Simulation summary

formula & space group & system & experimental value & theory & remark & result \\
\hline
CdK$_{2}$Br$_{3}$Cl & Cm & - & - & HSE06 hybrid DFT & - & enthalpy of formation -1.59 eV per atom \\
Zn$_{4}$MgS$_{4}$Se & R3m & - & - & SOGGA & - & average electron effective mass 0.17 m_e \\
CuMoNbTi & F$\bar{4}$3m & (001) plane strained biaxially by +0.5% & - & HSE06 hybrid DFT & - & volume per atom 15.5 Å^3/atom \\
Na$_{2}$Te$_{5}$ & C2/m & - & - & PET-OMAD-S (machine-learned potential) & doubtful: it relaxed to a cell whose proportions differ from the given one's by over 8%; without LO-TO splitting & maximum zone-center phonon frequency (no LO-TO splitting) 140 1/cm \\
Na$_{4}$SiCN$_{4}$ & C2/m & - & - & DFT-LDA & - & computed minimum direct band gap 1.131 eV \\
La$_{2}$SbTe & R3m & - & - & r2SCAN meta-GGA & - & volume per atom 35.2 Å^3/atom \\
GaBa$_{2}$SbO$_{6}$ & Fm$\bar{3}$m & - & - & PET-OMAD-S (machine-learned potential) & - & bulk modulus 146 GPa \\
Ba3La3AlGa2Si3 & C2 & - & - & HSE06 hybrid DFT & - & volume per atom 30.5 Å^3/atom \\
Cd$_{4}$Mg$_{2}$S$_{3}$Se$_{3}$ & P3m1 & (0001) plane strained biaxially by +1% & - & r2SCAN0 & - & computed bandgap energy 3.01 eV \\
ReAlPb & I4mm & - & - & r2SCAN meta-GGA & - & volume per atom 17.6 Å^3/atom \\
MoB (molybdenum monoboride) & I4$_{1}$/amd & (100) plane strained biaxially by -0.8% & - & HSE06 hybrid DFT & - & lowest optical-branch frequency at the BZ center (negative for an imaginary mode) 173.3 1/cm \\
TeS$_{2}$ (tellurium disulfide) & R$\bar{3}$m & (0001) plane strained biaxially by -2% & - & DFT-LDA & without LO-TO splitting & maximum zone-center phonon frequency (no LO-TO splitting) 312 1/cm \\
cubic potassium hexahydridosilicate & - & - & - & PET-OMAD-S (machine-learned potential) & - & longitudinal wave speed c$_{L}$ in a polycrystal 4.544 km/s; transverse elastic wave velocity in the polycrystal 2.621 km/s; Debye characteristic temperature from elastic data 372.9 K \\
In$_{2}$BaSe$_{2}$Te$_{2}$ & Cccm & - & - & DFT (PBEsol) & - & mean electronic dielectric constant ε$_{∞}$ 7.794; isotropically averaged refractive index n(λ → ∞) 2.792 \\
Bi$_{3}$PS$_{2}$ & Immm & - & - & HSE06 hybrid DFT & without LO-TO splitting & maximum zone-center phonon frequency (no LO-TO splitting) 215 1/cm \\
RhTiLiGe & F$\bar{4}$3m & - & - & WC & - & enthalpy of formation -0.74 eV per atom \\
PtB (platinum monoboride) & P$\bar{3}$m1 & - & PtB (P63/mmc): volume = 9.91 Å³/atom (diffraction) & SevenNet-l3i5 (machine-learned potential) & - & volume per atom 11.3 Å^3/atom \\
CaSr$_{2}$BaS$_{4}$ & Cmmm & - & - & vdW-DF-C09 & - & computed bandgap energy 2.13 eV \\
Pb$_{3}$Si$_{3}$Ge$_{2}$ & Pmm2 & - & - & r2SCAN meta-GGA & - & computed bandgap energy 0.00 eV \\
Hf3CN & R3m & - & - & OFR2 & - & volume per atom 14.1 Å^3/atom \\
KNaSeO$_{4}$ & I$\bar{4}$ & - & - & r2SCAN meta-GGA & - & average electron effective mass 0.63 m_e \\
YAcRb$_{2}$TeS$_{3}$ & Pm & - & - & TM & doubtful & average electron effective mass 0.54 m_e \\
In4GaN5 & Imm2 & - & - & DFT (PBEsol) & - & bulk modulus 143 GPa \\
AlHg$_{2}$CuS$_{4}$ & I$\bar{4}$2m & - & - & MACE-MPA-0 (machine-learned potential) & - & Voigt–Reuss–Hill shear modulus 22.10 GPa; Young's modulus E in the Hill approximation 58.91 GPa; elastic modulus C$_{11}$ 73.00 GPa; elastic modulus C$_{12}$ 48.05 GPa; elastic modulus C$_{13}$ 51.47 GPa; elastic modulus C$_{33}$ 83.78 GPa \\